compound; space group; system; measured; functional; remark; result
B2 TiRu; Pm-3m; -1.5% uniaxial strain along [111]; -; hybrid DFT (HSE06); without LO-TO splitting; highest optical phonon frequency at Γ 243 cm^-1
V10CoNi; No. 12; -; -; DFT-PBEsol; -; V/N 12.4 Å³/atom
CaZn3SeTe3; No. 160; -; -; hybrid DFT (HSE06); -; calculated minimum direct band gap 2.240 eV
Na2TaBiO6; No. 146; biaxial ε∥ = -1.6%, (10-10) plane; -; DFT-PBEsol; -; "lowest ω_opt(Γ) (< 0 if imaginary) 33.72 cm^-1; mean clamped-ion dielectric constant 5.786; directionally averaged long-wavelength refractive index 2.405"
L12 Ni3Sn; Pm-3m; -; Ni3Sn (P63/mmc): formation enthalpy = -93.8 kJ/mol, or -0.243 eV per atom; DFT (LDA); -; ΔEf -0.13 eV per atom
Cd3Hg3S2Se4; No. 156; -; -; DFT-PBEsol; -; B0 54 GPa
LaHg3Al; No. 107; biaxial ε∥ = -1%, (001) plane; -; DFT-PBEsol; -; lowest ω_opt(Γ) (< 0 if imaginary) 38.25 cm^-1
RbCsMgBr4; I4mm; -; -; PET-OMat-S (machine-learned potential); -; "GH 6.70 GPa; Hill Young's modulus EH 17.39 GPa; elastic constant C11 27.32 GPa; elastic constant C12 7.84 GPa; elastic constant C13 8.12 GPa; elastic constant C33 26.58 GPa"